Computed values

| formula | symmetry | system | functional | remark | formation enthalpy [eV/atom] | expt. |
|---|---|---|---|---|---|---|
| InAlSe2 | - | sheet | PET-OMat-S (machine-learned potential) | - | -0.59 | - |
| SnGeO4 | Pmmm | - | PBE | doubtful: it includes the strain energy of another functional's geometry | -1.54 | - |
| Al1 As2 Ga3 P2 | No. 6 | - | LDA | - | -0.42 | - |
| Au1 Co3 Sn4 | No. 10 | - | PBEsol | - | -0.12 | - |
| Br1 Cr1 Li1 P1 | No. 156 | - | SevenNet-l3i5 (machine-learned potential) | - | -0.62 | - |
| ε-gallium telluride | No. 187 | 2D sheet, layer number N = 1 | LDA | - | -0.27 | - |
| Ag1 Li1 | No. 141 | - | WC | - | -0.21 | - |
| Mn1 Te2 Zn1 | No. 160 | - | PBEsol | not the ground state | -0.13 | - |
| Ta3NbAs6P2 | Cm | - | r2SCAN | doubtful: it includes the strain energy of another functional's geometry | -0.60 | - |
| zinc-blende ZnTe | - | - | MACE-MPA-0 (machine-learned potential) | - | -0.50 | formation enthalpy = -28.1 kcal/mol, or -0.609 eV/atom (298 K) |
| ordered GaAs0.2Sb0.8 | No. 119 | - | PBE | - | -0.18 | - |
| S4 Sn1 Ti1 | No. 10 | - | PBE+D3(BJ) | - | -0.91 | - |
| Hf1 S2 Te2 Zr1 | No. 6 | 2D sheet, layer number N = 1 | PET-MAD-S 1.6 (machine-learned potential) | doubtful: it includes the strain energy of another functional's geometry | -1.39 | - |
| YNbO4 | P2/c | - | PBEsol | - | -3.26 | - |
| FeB-type LaSi | Pnma | - | r2SCAN | doubtful: it includes the strain energy of another functional's geometry | -0.81 | formation enthalpy = -130 kJ/mol (298 K) |
| Co1 Ge1 Ni1 Si1 | No. 11 | - | PBE | - | -0.40 | - |
| CsSnI2Br perovskite | P4/mmm | - | r2SCAN | - | -1.27 | - |
| marcasite-type osmium diphosphide | - | - | AM05 | doubtful: it includes the strain energy of another functional's geometry | -0.56 | formation enthalpy = -33 kcal/mol (298 K) |
| Al1 As1 In1 P1 | No. 6 | - | PBE | - | -0.39 | - |
| zinc-blende ZnO | - | - | r2SCAN | doubtful: it includes the strain energy of another functional's geometry | -1.65 | ZnO (wurtzite, P63mc): formation enthalpy = -83.17 kcal/mol |
| tungsten phosphide (WP) | No. 186 | - | PBEsol | - | 0.07 | - |
| Ca4 Hf3 Te12 Zr1 | No. 2 | - | r2SCAN | doubtful: it includes the strain energy of another functional's geometry | -1.27 | - |
| zinc-blende cadmium telluride | No. 216 | - | PBEsol | - | -0.38 | formation enthalpy = -101 kJ/mol, or -0.5234 eV/atom (metal solution calorimetry) |
| Mo1 Re1 Se4 | No. 8 | - | PBEsol | doubtful: it includes the strain energy of another functional's geometry | -0.39 | - |
| scandium(III) sulfide (Sc2S3) | No. 12 | - | PBEsol | - | -1.97 | Sc2S3 (Fddd): formation enthalpy = -1171.5 kJ/mol, or -2.4284 eV/atom (298 K) |
| Cl1 Cs1 O3 | No. 31 | - | PW91 | doubtful: it includes the strain energy of another functional's geometry | -0.74 | Cl1 Cs1 O3 (R3m): formation enthalpy = -411.7 kJ/mol (298.15 K, National Bureau of Standards evaluation of thermochemical measurements) |
| Al1 In1 O3 | No. 161 | - | r²SCAN+D3(BJ) | doubtful: it includes the strain energy of another functional's geometry | -2.53 | - |
| ordered Hf0.5Zr0.5O2 | No. 59 | - | revPBE | doubtful: it includes the strain energy of another functional's geometry | -3.21 | - |
| WNbGeSi3 | Pm | - | optB88-vdW | - | -0.14 | - |
| O6 Sn2 Ti1 | No. 21 | - | SevenNet-l3i5 (machine-learned potential) | - | -1.85 | - |
| As3 Br3 Sb4 | No. 12 | 2D sheet, layer number N = 1 | PET-MAD-S 1.6 (machine-learned potential) | doubtful: it includes the strain energy of another functional's geometry | -0.18 | - |
| CoCuAl2 | P4/mmm | - | PBE | doubtful: it includes the strain energy of another functional's geometry | -0.41 | - |